Calculated properties

MACE-MPA-0 (machine-learned potential) gives La2 Mg1 O6 Sn1 (P4/mmm, No. 123) (remark: without LO-TO splitting) a highest phonon wavenumber at q = 0 (without LO–TO splitting) of 775 cm^-1. Experiment gives La2 Mg1 O6 Sn1 (P21/c) a highest zone-centre phonon of 668.6 cm⁻¹ (powder, Raman).

EAM (force field) predicts that Co1 Ni3 (P4/mmm, No. 123) (remark: without LO-TO splitting) has a highest phonon wavenumber at q = 0 (without LO–TO splitting) of 287 cm^-1.

MACE-MPA-0 (machine-learned potential) gives Al1 Hf2 Na1 O6 (P4/mmm, No. 123) (remark: without LO-TO splitting) a highest phonon wavenumber at q = 0 (without LO–TO splitting) of 813 cm^-1.

PET-OMAD-S+D3(BJ) (machine-learned potential) gives In1 Sb1 Se3 (R3m, No. 160) (remark: without LO-TO splitting) a highest phonon wavenumber at q = 0 (without LO–TO splitting) of 212 cm^-1.

PET-OMAD-S (machine-learned potential) predicts that ordered Hf₀.₅Ti₀.₅Ge (Pmn2₁, No. 31) (remark: without LO-TO splitting) has a highest phonon wavenumber at q = 0 (without LO–TO splitting) of 280 cm^-1.

PET-OMat-S (machine-learned potential) predicts that ordered In₀.₅Sc₀.₂₅Al₀.₂₅N (Pm, No. 6) (cell parameters taken from In₂GaAlN₄) (remark: without LO-TO splitting) has a highest phonon wavenumber at q = 0 (without LO–TO splitting) of 666 cm^-1.

PET-OMat-S (machine-learned potential) gives As1 Pt1 Sr1 (P6₃/mmc, No. 194) (uniaxial [11̄00] strain of -3.6%, laterally clamped) (remark: without LO-TO splitting) a highest phonon wavenumber at q = 0 (without LO–TO splitting) of 231 cm^-1.

LDA gives SnSiO4 (I41md) (remark: without LO-TO splitting) a highest phonon wavenumber at q = 0 (without LO–TO splitting) of 879 cm^-1.

SevenNet-0 (machine-learned potential) gives MgZnAsF (P3m1) (at 6 GPa) (remark: without LO-TO splitting) a highest phonon wavenumber at q = 0 (without LO–TO splitting) of 307 cm^-1.

rigid-ion Morse (force field) gives O6 Sn1 Sr2 Zr1 (Pmm2, No. 25) (remark: doubtful; without LO-TO splitting) a highest phonon wavenumber at q = 0 (without LO–TO splitting) of 917 cm^-1.

MACE-MPA-0 (machine-learned potential) gives Al2 As7 Ga1 In4 (R3m, No. 160) (remark: without LO-TO splitting) a highest phonon wavenumber at q = 0 (without LO–TO splitting) of 332 cm^-1.

GGA-PBE predicts that Fe1 Li1 N1 (P6₃mc, No. 186) (+1.5% uniaxial strain parallel to [0001]) (remark: without LO-TO splitting) has a highest phonon wavenumber at q = 0 (without LO–TO splitting) of 714 cm^-1.

SevenNet-l3i5+D3(BJ) (machine-learned potential) predicts that CsCl-type caesium auride (Pm3̄m, No. 221) (-1.2% uniaxial strain parallel to [001]) (remark: without LO-TO splitting) has a highest phonon wavenumber at q = 0 (without LO–TO splitting) of 60 cm^-1.

vdW-DF-C09 predicts that 1T-platinum(IV) selenide ((0001) biaxial strain, ε = +1.2%) (remark: without LO-TO splitting) has a highest phonon wavenumber at q = 0 (without LO–TO splitting) of 214 cm^-1.

PET-OMat-S (machine-learned potential) gives ordered ScSbSe₀.₅S₀.₅Te₂ (Imm2, No. 44) (remark: without LO-TO splitting) a highest phonon wavenumber at q = 0 (without LO–TO splitting) of 219 cm^-1.

SevenNet-0 (machine-learned potential) gives HgMg3S4 (P3m1) (remark: without LO-TO splitting) a highest phonon wavenumber at q = 0 (without LO–TO splitting) of 341 cm^-1.

rVV10 predicts that half-Heusler NbRuSb (F4̄3m, No. 216) (remark: without LO-TO splitting) has a highest phonon wavenumber at q = 0 (without LO–TO splitting) of 217 cm^-1.

GGA-PBE gives Sb2 Sr1 Zr1 (R3̄m, No. 166) (remark: without LO-TO splitting) a highest phonon wavenumber at q = 0 (without LO–TO splitting) of 171 cm^-1.

r2SCAN+D4 gives Cd1 Cs1 Sb1 (P4/nmm, No. 129) (remark: without LO-TO splitting) a highest phonon wavenumber at q = 0 (without LO–TO splitting) of 140 cm^-1.

PBE+D3(BJ) predicts that Hg1 Mg2 Se1 Te2 (P3m1, No. 156) ((0001) biaxial strain, ε = +2.4%) (remark: without LO-TO splitting) has a highest phonon wavenumber at q = 0 (without LO–TO splitting) of 289 cm^-1.

MACE-MPA-0 (machine-learned potential) gives C2 Si2 Sn1 Ti1 (P3m1, No. 156) (remark: without LO-TO splitting) a highest phonon wavenumber at q = 0 (without LO–TO splitting) of 753 cm^-1.

LDA predicts that B1 zinc monoxide (remark: without LO-TO splitting) has a highest phonon wavenumber at q = 0 (without LO–TO splitting) of 246 cm^-1. Experiment gives ZnO (P63mc) a highest zone-centre phonon of 551.7 cm⁻¹ (single crystal, 10 K, inelastic neutron scattering).

GGA-PBE predicts that Ge3 S2 Te1 (P3̄m1, No. 164) (remark: without LO-TO splitting) has a highest phonon wavenumber at q = 0 (without LO–TO splitting) of 234 cm^-1.

GGA-PBEsol predicts that Al1 B1 N2 (R3m, No. 160) ((0001) biaxial strain, ε = +2%) (remark: without LO-TO splitting) has a highest phonon wavenumber at q = 0 (without LO–TO splitting) of 1018 cm^-1.

PET-OMat-S (machine-learned potential) gives B1 Co1 Ru1 (Fmmm, No. 69) (remark: without LO-TO splitting) a highest phonon wavenumber at q = 0 (without LO–TO splitting) of 519 cm^-1.

LDA predicts that β-trilithium antimonide (remark: without LO-TO splitting) has a highest phonon wavenumber at q = 0 (without LO–TO splitting) of 352 cm^-1.

r²SCAN gives ordered Ta₀.₅Nb₀.₅P (P6̄m2, No. 187) (remark: without LO-TO splitting) a highest phonon wavenumber at q = 0 (without LO–TO splitting) of 387 cm^-1.

GGA-PBE predicts that O6 Si2 Ti1 (C222, No. 21) (remark: without LO-TO splitting) has a highest phonon wavenumber at q = 0 (without LO–TO splitting) of 1130 cm^-1.

PET-OMat-S (machine-learned potential) gives Ni9 Pd1 Pt2 (Cmmm, No. 65) (remark: without LO-TO splitting) a highest phonon wavenumber at q = 0 (without LO–TO splitting) of 260 cm^-1.

GGA-PBEsol predicts that MgGeN₂ (magnesium germanium nitride) (P3m1, No. 156) (under 6 GPa pressure) (remark: without LO-TO splitting) has a highest phonon wavenumber at q = 0 (without LO–TO splitting) of 843 cm^-1.

GGA-PBEsol predicts that CuAu-ordered In₀.₅Ga₀.₅Sb (+2% biaxial strain in (001), no Poisson relaxation) (remark: without LO-TO splitting) has a highest phonon wavenumber at q = 0 (without LO–TO splitting) of 185 cm^-1.

WC predicts that α-calcium difluoride ((001) biaxial strain, ε = +2%) (remark: without LO-TO splitting) has a highest phonon wavenumber at q = 0 (without LO–TO splitting) of 319 cm^-1. In the lab, unstrained CaF2 (fluorite, Fm-3m) shows a highest zone-centre phonon of 323 cm⁻¹ (single crystal, 300 K, Raman spectroscopy).